Computed values

According to revTPSS, Fe3ZnN (Pm-3m) (remark: the magnetic order is undecided) has a net magnetic moment μ of 1.21 μB per atom. In the lab, Fe3ZnN (Pm-3m) shows a saturation moment per atom of 0.9576 μB (5 K, magnetometry).
At the r²SCAN+rVV10 level, Mn2Pd (I4/mmm) shows a net magnetic moment μ of 0.00 μB per atom.
At the DFT (r2SCAN) level, SnGe7P16 (P2/m) shows a net magnetic moment μ of 0.00 μB per atom.
According to r²SCAN+U, CrMoO3 (R-3) has a net magnetic moment μ of 0.00 μB per atom.
At the r²SCAN+rVV10 level, Mn2GeTe4 (P-4m2) shows a net magnetic moment μ of 0.00 μB per atom.
According to r²SCAN+U, BeNiAlO4 (Pnma) has a net magnetic moment μ of 0.14 μB per atom.
According to DFT (r2SCAN), Ca3Hf2Ge (Fd-3m) has a net magnetic moment μ of 0.00 μB per atom.
According to r²SCAN+rVV10, PtTiF7 (P2/c) has a net magnetic moment μ of 0.00 μB per atom.
At the DFT (r2SCAN) level, ErFe3N4 (Pnma) (remark: 4f moments left out) shows a net magnetic moment μ of 0.00 μB per atom.
According to r²SCAN+rVV10, Sc3InSe6 (C2/c) has a net magnetic moment μ of 0.00 μB per atom.
According to DFT (r2SCAN), CoZn2In (Pmmm) has a net magnetic moment μ of 0.00 μB per atom.
At the DFT (r2SCAN) level, FeNi4GeTe2 (R3m) (remark: the magnetic order is undecided) shows a net magnetic moment μ of 0.00 μB per atom.
According to r²SCAN+rVV10, CaAuBi (P63/mmc) has a net magnetic moment μ of 0.00 μB per atom.
At the DFT (r2SCAN) level, PtTi2O6 (P-31m) shows a net magnetic moment μ of 0.00 μB per atom.
At the DFT (r2SCAN) level, ScFe4Si2 (Pnnm) shows a net magnetic moment μ of 0.00 μB per atom.
At the DFT (r2SCAN) level, BaGdO (P21/c) shows a net magnetic moment μ of 0.00 μB per atom.
At the r²SCAN+rVV10 level, YNiTiS5 (Pbam) shows a net magnetic moment μ of 0.12 μB per atom.
According to DFT (r2SCAN), ZrTaN3 (P1) has a net magnetic moment μ of 0.00 μB per atom.
According to optB86b-vdW, K3Cu3P2 (R-3m) has a net magnetic moment μ of 0.00 μB per atom.
At the DFT (r2SCAN) level, CrNiSi2 (P4/mmm) (remark: the magnetic order is undecided) shows a net magnetic moment μ of 0.43 μB per atom.
At the hybrid DFT (HSE06) level, NaLa2Cu3O6 (P4/mmm) shows a net magnetic moment μ of 0.00 μB per atom.
At the DFT (r2SCAN) level, La3CuO5 (P1) shows a net magnetic moment μ of 0.00 μB per atom.
According to DFT (r2SCAN), Zn7Be7Se10S4 (Cc) has a net magnetic moment μ of 0.00 μB per atom.
At the r²SCAN+rVV10 level, FeCN3H6Se2 (P-1) shows a net magnetic moment μ of 0.00 μB per atom.
According to DFT (r2SCAN), ZnPd2SiO5 (I-42d) has a net magnetic moment μ of 0.00 μB per atom.
According to DFT (r2SCAN), TcAg2Zn (P-3m1) (remark: the magnetic order is undecided) has a net magnetic moment μ of 0.00 μB per atom.
At the r²SCAN+U+rVV10 level, MnFe3In2O9 (Cmcm) shows a net magnetic moment μ of 0.07 μB per atom.
At the DFT (r2SCAN) level, cubic MoC (Fm-3m) shows a net magnetic moment μ of 0.00 μB per atom.
At the DFT (r2SCAN) level, Mo7Si3 (P1) shows a net magnetic moment μ of 0.00 μB per atom.
According to DFT (r2SCAN), BiPt3O4 (Pm-3n) has a net magnetic moment μ of 0.00 μB per atom.
According to DFT (r2SCAN), ReN2 (C2/m) has a net magnetic moment μ of 0.00 μB per atom.
According to DFT (r2SCAN), In7Si2 (P-3m1) has a net magnetic moment μ of 0.00 μB per atom.